Calculated properties

DFT-PBEsol predicts that Cu2InAlO4 (P2/m) has an E_f of -1.61 eV/atom. DFT-r2SCAN gives tetragonal Rb2IrBr5 (P4/mmm, tetragonal) an E_f of -1.26 eV/atom. DFT-HSE06 gives rhombohedral Li2SiSeO6 (R3, rhombohedral) an E_f of -1.76 eV/atom. SevenNet-0 (machine-learned potential) gives tetragonal Fe6Mn3PdNi2 (P4/mmm, tetragonal) an E_f of -0.01 eV/atom. DFT-HSE06 gives CaTaN2 (I41/amd) an E_f of -1.05 eV/atom. As measured, CaTaN2 (R-3m) has a formation enthalpy of -643.7 kJ/mol (powder, high-temperature oxide melt drop solution calorimetry). r2SCAN+SOC gives tetragonal ThPb (P4/mmm, tetragonal) an E_f of -0.44 eV/atom. DFT (LDA) predicts that tetragonal CsNa2TaSe4 (I-42m, tetragonal) has an E_f of -1.00 eV/atom. PET-MAD-S 1.6 (machine-learned potential) gives tetragonal V5Zn2Al (I4/mmm, tetragonal) an E_f of -0.12 eV/atom. PBE+U gives RbMnPO4 (P21) an E_f of -2.60 eV/atom. PET-OMat-S (machine-learned potential) predicts that orthorhombic Ti3Co5Al4 (Pmm2, orthorhombic) has an E_f of -0.41 eV/atom. DFT-r2SCAN predicts that orthorhombic Au2HgSnS2Te2 (Fmm2, orthorhombic) has an E_f of -0.10 eV/atom. SevenNet-0 (machine-learned potential) predicts that cubic Cr3Sn (Pm-3n, cubic) has an E_f of 0.12 eV/atom. DFT-PBEsol gives monoclinic SnAg2SbBi2 (Cm, monoclinic) an E_f of 0.05 eV/atom. PBEsol+D3(BJ) gives monoclinic C4H6N6Se3 (C2/c, monoclinic) (remark: doubtful: it includes the strain energy of another functional's geometry) an E_f of -0.07 eV/atom. BEEF-vdW gives cubic CdCu3O4 (Pm-3n, cubic) (remark: doubtful: it includes the strain energy of another functional's geometry) an E_f of -0.66 eV/atom. DFT (LDA) predicts that cubic W3Ni (Pm-3n, cubic) (remark: doubtful: it includes the strain energy of another functional's geometry) has an E_f of 0.13 eV/atom. DFT-r2SCAN predicts that orthorhombic Cu3AsS4 (Pmc21, orthorhombic) has an E_f of -0.23 eV/atom. In experiments on Cu3AsS4 (enargite, Pmn21), the formation enthalpy is -179 kJ/mol (298.15 K). LAK gives cubic IrGe2 (Fm-3m, cubic) an E_f of -0.22 eV/atom. DFT-PBEsol gives monoclinic Pb5CdSn2S8 (Cm, monoclinic) an E_f of -0.52 eV/atom. DFT-HSE06 predicts that hexagonal TaW4ZrN6 (P-6m2, hexagonal) (remark: doubtful: it includes the strain energy of another functional's geometry) has an E_f of -0.53 eV/atom. SevenNet-0 (machine-learned potential) gives TiPdSi (P4/nmm) an E_f of -0.59 eV/atom. DFT-PBEsol gives tetragonal AgCu2PO4 (I-42m, tetragonal) an E_f of -1.10 eV/atom. DFT-HSE06 predicts that Fe2Pt3Ni3 (Cm) has an E_f of -0.24 eV/atom. DFT-HSE06 predicts that cubic Ta5W3 (Im-3m, cubic) has an E_f of -0.05 eV/atom. rev-vdW-DF2 gives cubic NbGaF3 (Pm-3m, cubic) (remark: doubtful: it includes the strain energy of another functional's geometry) an E_f of -1.71 eV/atom. DFT-r2SCAN predicts that monoclinic AlGa3Se4Te2 (Cm, monoclinic) has an E_f of -0.64 eV/atom. SevenNet-l3i5 (machine-learned potential) predicts that Ga4P2AsSb (P3m1) has an E_f of -0.28 eV/atom. PET-MAD-S 1.6 (machine-learned potential) predicts that cubic Ir7Zn (Fm-3m, cubic) has an E_f of -0.03 eV/atom. DFT-HSE06 predicts that monoclinic Co3Ni4Pt (P2/m, monoclinic) (remark: doubtful: it includes the strain energy of another functional's geometry) has an E_f of -0.17 eV/atom. DFT (LDA) gives cubic VAg3 (Pm-3m, cubic) an E_f of 0.40 eV/atom. DFT-HSE06 gives monoclinic HfZrW2C4 (P2/m, monoclinic) an E_f of -0.49 eV/atom. DFT-HSE06 gives tetragonal Ru4CuGa5 (P4/mmm, tetragonal) an E_f of -0.41 eV/atom.